* Co4NbRh (F-43m, #216): PBEsol+DMFT highest long-lived on-site d-electron moment in the paramagnetic (PM) phase 0.566 μ_B, largest instantaneous d-shell moment m_inst 1.743 μ_B, quasiparticle mass enhancement 1.792
* BaSe3 (P-421m), at 1.5 GPa: r2SCAN meta-GGA cell length a 7.268 Å, cell length c 4.210 Å, mass density 5.588 g cm⁻³, average nearest-neighbour interatomic distance 2.617 Å, minimum distance from Ba to its nearest neighbors 3.337 Å, longest center-to-vertex distance in the Ba coordination polyhedron 4.210 Å [expt.: BaSe3 (BaS3 type, P-421m) at ambient pressure: density 5.52 g/cm³ (X-ray powder diffraction); BaSe3 (P-421m) at ambient pressure: a = 7.28, c = 4.25 Å (powder, Guinier X-ray diffraction)]
* OsRh2Ta (P4/mmm, #123): MACE-MPA-0 (machine-learned potential) incompressibility 302 GPa
* Au5V3 (Amm2, #38): BLYP (remark: doubtful) net magnetization 0.27 μB per atom
* Hg3MgNiRh (C2/m, #12): mBEEF mean atomic volume 19.8 Å³ per atom
* CdHgS4Zn2 (R3m, #160), -3% [11-20] uniaxial strain: DD-r2SCANH calculated minimum direct energy gap 1.905 eV
* Au4CdSc (F-43m, #216): WC calculated band-gap energy 0.00 eV
* AlAsGa3P3 (Pm, #6): r2SCAN meta-GGA incompressibility 84 GPa
* Re4S4SeTe3 (R3m, #160), (0001) biaxial strain, ε = -0.5%: rev-vdW-DF2 density of electronic states g(E) within roughly 0.4 eV on either side of the Fermi level 0.149 states/eV per atom, E_strain 0.611 meV per atom, average in-plane normal stress (+ tensile, − compressive) -0.899 GPa
* AuPd2Sn (Fm-3m, #225): HSE06 hybrid DFT calculated band-gap energy 0.00 eV
* Ca2PdRh (Fm-3m, #225): revTPSS (remark: doubtful) Fermi velocity averaged over the Fermi surface 7.386 10⁵ m/s
* C3NZr4 (Cmmm, #65): r2SCAN meta-GGA electrical resistivity at 300 K 15.0 micro-ohm cm
* BaI6Rb2Sn (R3, #146): DFT (PBEsol) (remark: doubtful) reciprocal of the direction-averaged inverse hole effective mass 1.171 mₑ
* MgCdZn2O4 (P3m1): DFT (PBEsol) elastic constant C13 97.43 GPa, elastic constant C33 192.2 GPa, elastic constant C44 24.87 GPa, Poisson's ratio (Voigt–Reuss–Hill average) 0.383, longitudinal acoustic velocity (polycrystalline average) 5.548 km s⁻¹, aggregate shear-wave velocity V_S 2.416 km s⁻¹
* In7Sn2 (P-31m, #162), (11-20) biaxial strain, ε = -0.8%: r2SCAN meta-GGA (remark: without LO-TO splitting) highest Γ-point phonon frequency 105 cm^-1
* Mo3W2Al (P4/mmm): DFT (PBEsol) (ρλ)_ab 7.733 10⁻¹⁶ Ω m², ρ × λ parallel to the c axis 19.07 10⁻¹⁶ Ω m², Poisson's ratio (Voigt–Reuss–Hill average) 0.323, longitudinal acoustic velocity (polycrystalline average) 5.507 km s⁻¹, aggregate shear-wave velocity V_S 2.816 km s⁻¹, Debye temperature derived from elastic moduli 377.9 K
* Sn (Fm-3m): DFT (PBEsol) cell length a 4.729 Å, mass density 7.458 g cm⁻³, average nearest-neighbour interatomic distance 3.344 Å, Sn–neighbour distance averaged over the 12 closest atoms 3.344 Å [expt.: Sn (white tin, I41/amd): density 7.3 g/cm³ (293 K)]
* Pd3Al (P63/mmc): SCAN density of electronic states g(E) within roughly 0.2 eV on either side of the Fermi level 0.802 states/eV per atom
* Cu3P (Pm-3m): DFT-LDA min. optical phonon freq. at Γ (imag. as negative) -124.4 cm^-1
* AgBa2CuF2Te2 (P-4m2, #115), at 1 GPa: M06-2X calculated band-gap energy 5.13 eV
* Mg3VRh4 (P4/mmm): MACE-MPA-0 (machine-learned potential) E_form -0.51 eV atom⁻¹
* PtS2 (P63mc), +0.8% biaxial strain in the (0001) plane: r2SCAN+D3(BJ) ε_⊥ (normal to the (0001) plane) -0.983 %
* L12 AlPt3, -0.75% [111] uniaxial strain: HSE06 hybrid DFT min. optical phonon freq. at Γ (imag. as negative) 104.5 cm^-1
* InRu2Ta (Fm-3m, #225), same cell size and shape as TaRu2Al: SOGGA11 density of electronic states g(E) within roughly 0.2 eV on either side of the Fermi level 0.134 states/eV per atom